How well do first-principles methods describe Sn5(BF4)F9 (P21/c)?

### Volume
| source | value | notes |
|---|---|---|
| r2SCAN+rVV10 | 16.07 Å³/atom | calculated |
| expt. | 16.84 Å³/atom | diffraction |